Cd2SiMoO7 [Cm] / HSE06 / calculated E_gap 3.7 eV
Al₅Rh [Amm2], +3% uniaxial strain parallel to [010] / PBEsol / calculated E_gap 0.0 eV
MgZn5O6 [P31m], -2.25% biaxial strain in the (0001) plane / optB88-vdW / calculated E_gap 1.1 eV
Al₂InN₃ [P3m1], (0001) biaxial strain, ε∥ = -4.5%, ε⊥ = 0 / PBEsol / calculated E_gap 1.0 eV
silicon dioxide (SiO₂) [P6₂22], (101̄0) biaxial strain, ε∥ = +2%, ε⊥ = 0 / PBEsol / calculated E_gap 5.3 eV [lab value: unstrained SiO2 (quartz, P3121): band gap 9.0 eV (approximate)]
α-alane (aluminium hydride), +2% strain along [0001], no Poisson relaxation / GW (G₀W₀@PBE) / calculated E_gap 4.0 eV [lab value: unstrained AlH3 (R-3c): optical gap 3.72 eV (powder, UV-vis diffuse reflectance absorption edge)]
Mo2Se3Te [P3m1], +2.4% biaxial strain in the (0001) plane / HSE06@PBE / calculated E_gap 0.9 eV [lab value: Mo2Se3Te (alloy, P63/mmc): optical gap 1.42 eV (1 layer, photoluminescence peak)]
TiPt₆Si₂ [P6̄], -2% equibiaxial strain in (0001) / PBE / calculated E_gap 0.0 eV